DFT results

| Compound | Symmetry | Method | Volume per atom [Å^3/atom] | measured |
|---|---|---|---|---|
| CrTe | Fm-3m | r2SCAN meta-GGA | 24 | CrTe (P63/mmc): volume = 21.31 Å³/atom (diffraction) |